[DFT (PBE)] GaAl2Sb3 [Cm], (010) surface, 13.0 Å film: electron affinity = 4.08 eV
[revPBE+D3] α-La2S3 (010) surface, 8.2-Å-thick slab: computed direct band gap = 1.706 eV [experiment: bulk La2S3 (γ, Th3P4-defect structure, I-43d): optical gap = 2.9 eV]
[revTPSS] Al12Mo2TiW [P-1]: near-Fermi-level density of states (DOS, window half-width ≈ 0.4 eV) = 0.317 states/eV per atom
[vdW-DF-cx] GeSb2Se4 [R3m], neutral Ge vacancy, 28-atom cell, from the pure elements (remark: doubtful: it includes the strain energy of another functional's geometry): ΔE_f = 1.68 eV
[HSE06 hybrid DFT] AgBiO2 (010) surface [C2/m], 3.5-Å-thick slab: ionization potential = 5.60 eV
[r2SCAN meta-GGA] InGaTe2 [R-3m], Pb substituting for In, 1 in 13: substitutional energy = 0.06 eV
[HSE06@PBE] ordered W0.5Mo0.5SeTe [P3m1]: computed largest energy gap near the Fermi level = 1.145 eV, computed HOMO-LUMO energy gap ΔE_HL = 1.145 eV
[DFT-LDA] Fe, (0001)-cut slab, approximately 10 Å thick (remark: doubtful): workfunction = 5.08 eV
[DFT (PBEsol)] ClCsITl (110) surface [P4mm], 17.1-Å-thick slab: ionization potential = 4.88 eV
[DFT (PBEsol)] InAl2P3 [P3m1], sheet, 1 layer (remark: doubtful: it includes the strain energy of another functional's geometry): formation energy from the elements = 0.19 eV atom⁻¹
[DFT (PBE)] B2 CoGa [Pm-3m]: cell volume per atom = 12.0 Å³/atom [experiment: volume = 11.98 Å³/atom (diffraction)]
[DFT (PBE)] MoO6Re [P4/mmm]: cell volume per atom = 13.8 Å³/atom
[PBE0] 2H-WS2 [P63/mmc], Cr substituting for W, 12.5% Cr (remark: doubtful): computed largest energy gap near the Fermi level = 1.909 eV, computed HOMO-LUMO energy gap ΔE_HL = 1.909 eV [experiment: undoped WS2 (P63/mmc): band gap = 1.35 eV (indirect, bulk)]
[DFT (PBE)] NiAl2 [I4/mmm], neutral Ni vacancy, 27-atom cell: near-Fermi-level density of states (DOS, window half-width ≈ 0.4 eV) = 0.288 states/eV per atom
[DFT (PBEsol)] AgSn2 (110) surface [I4/mmm], 4.6-Å-thick slab: mean nearest-neighbor separation = 2.850 Å, film thickness t from the outermost nuclear positions = 2.362 Å, minimum interatomic distance = 2.716 Å
[PBE+D3(BJ)] BrMoTe4 [P-1], 2D slab, 1L nanosheet: electron affinity = 4.09 eV
[MACE-MPA-0 (machine-learned potential)] Ni3Sb4Zr3 [I-43d], neutral Ni vacancy defect, supercell size: 40 atoms, reference: pure elements: ΔE_f = 1.14 eV
[DFT (PBEsol)] ordered Hf0.5Ti0.5O2 [I41/a]: average ε_∞ = 5.859, directionally averaged long-wavelength refractive index = 2.421, birefringence Δn (n_e − n_o) = -0.195 [experiment: Hf0.5Ti0.5O2 (orthorhombic, Pbcn): refractive index = 2.2 (film, at 550 nm, annealed, XPS Hf:Ti 0.38:0.62)]
[r2SCAN+D3(BJ)] ordered Ge0.5Si0.5O2 [C2221], Al replacing Si, substituted fraction x = 1/4: net spin magnetisation per cell = 1 μB, maximum local spin moment = 0.175 μB
[DFT (PBE)] ordered Hf0.5Ti0.5Si (010) surface [P21/m], 5.5-Å-thick slab (remark: doubtful: it includes the strain energy of another functional's geometry): surface energy σ = 1.90 J m-2
[DFT (PBE)] WMoSe4 [Pmma], sheet, 1 layer: computed direct band gap = 1.530 eV [experiment: bulk WMoSe4 (alloy, P63/mmc): smallest direct gap = 1.56 eV (optical absorption at room temperature)]
[PET-MAD-S 1.6+D3(BJ) (machine-learned potential)] ordered CdZnSi0.5Ge0.5S4 [C2/m]: bulk modulus = 84 GPa
[DFT (PBE)] CHfW (11-20) surface [P3m1], 6.2-Å-thick slab: workfunction = 3.44 eV
[r2SCAN meta-GGA] C [Fd-3m], (111) surface, 12.3 Å film, hydrogen-capped: surface energy γ relative to the bulk crystal and gas-phase H2 = -0.951 J m-2
[SevenNet-l3i5 (machine-learned potential)] CdInO4Sc (11-20) surface [R3m], 8.7-Å-thick slab: surface energy σ = 0.90 J m-2
[SevenNet-l3i5 (machine-learned potential)] AsIn2SbSeTe5 [Pm] (remark: doubtful: it includes the strain energy of another functional's geometry): formation energy from the elements = -0.18 eV atom⁻¹
[LAK] rock-salt NSc (001) surface [Fm-3m], 18.0-Å-thick slab (remark: doubtful: it includes the strain energy of another functional's geometry): surface energy σ = 1.29 J m-2
[PBEsol+U] macedonite (O3PbTi), Cl replacing O (next to 1 Ti), 5.56% Cl doping: computed largest energy gap near the Fermi level = 1.803 eV, computed HOMO-LUMO energy gap ΔE_HL = 0.078 eV
[revPBE] Mo2NbS8W [Pmm2], vanadium replacing Mo (site 1 of 2), substituted fraction x = 1/4 (remark: doubtful): near-Fermi-level density of states (DOS, window half-width ≈ 0.4 eV) = 0.310 states/eV per atom
[DFT (PBEsol)] MoC [F-43m], (110) surface, 9.9 Å film: surface energy σ = 2.02 J m-2
[DFT (PBE)] ordered Ga0.5Al0.5As0.5Sb0.5 [Pm]: polycrystalline transverse sound velocity = 2.648 km/s, elastic Debye temperature θ_D = 292.2 K
[BLYP] CaMgZn4As4 [P-1], neutral As interstitial, 30-atom cell (remark: doubtful): net spin magnetisation per cell = 0.349 μB, maximum local spin moment = 0.091 μB